First-principles data

Formula; Space group; System; observed; Functional; Remark; Result
GaO4Sb; Pnc2; -; -; r²SCAN; -; computed E_g 2.03 eV
Mg2S5Se2Sn5; R3m; -2.4% biaxial strain in the (10-10) plane, other dimensions held; -; r²SCAN; -; computed E_g 0.00 eV
HfVS3Te; P3m1; -; -; r2SCAN+rVV10; -; average volume per atom 22.6 Å³ per atom
B19 TiPd; Pmma; -; TiPd (Pm-3m): volume 16.08 Å³/atom (diffraction); OFR2; -; average volume per atom 15.2 Å³ per atom
CoFeNi3; Imm2; -; -; PET-OMat-S (machine-learned potential); -; "G_H 88.45 GPa; Young's modulus (Voigt–Reuss–Hill average) 228.8 GPa; VRH Poisson's ratio 0.293; longitudinal sound velocity v_l (polycrystalline) 5.863 km s⁻¹; speed of sound (shear waves, polycrystal) 3.170 km s⁻¹; Debye temperature Θ_D from the average sound velocity 474.0 K"
roquesite (CuInS2); -; at 1.5 GPa; CuInS2 (chalcopyrite, I-42d) at ambient pressure: a = 5.528, c = 11.08 Å (298 K), density 4.75 g/cm³; HSE; -; "lattice constant a 5.500 angstrom; unit cell dimension c 11.11 angstrom; density ρ 4.794 g/cm3; average nearest-neighbor distance 2.356 angstrom; smallest first-neighbour distance of sulfur 2.320 angstrom; largest S–ligand distance in the first coordination shell 2.463 angstrom"
O6SnSr2Zr; P2_1/c; -; -; DD-PBE0; -; computed smallest valence-to-conduction band gap at the same k-point 6.504 eV
MnS2; P6_3mc; -3.6% biaxial strain in the (0001) plane; -; rev-vdW-DF2; -; magnetization M 0.86 μ_B/atom
BaPbSn2O6; Amm2; -; -; PBEsol0; -; computed E_g 3.14 eV
TiPt2S3Se3; R3; -; -; rev-vdW-DF2; -; average volume per atom 20.6 Å³ per atom
AlPS2Se2; P1; -; -; r²SCAN; -; electron effective mass 0.77 m_0
Mg2Hg2ZnSe5; R3m; -; -; SCAN; -; computed E_g 0.29 eV
AgAlSe2; I4/mcm; -; -; PBEsol+D3(BJ); -; electronic density of states near the Fermi level (within about 0.2 eV) 0.024 states/eV per atom
full-Heusler MnRu2Sb; -; -; -; GGA-PBEsol; -; bulk modulus 227 GPa
C22H8NiO6S12; P2_1/c; at 1.5 GPa; -; HSE06+D3(BJ); doubtful: the result may have an error that comes from the set-up or the analysis; electron effective mass 1.98 m_0
C6H4BBrO2; C2/c; -; -; HSE06+D3; -; computed E_g 4.78 eV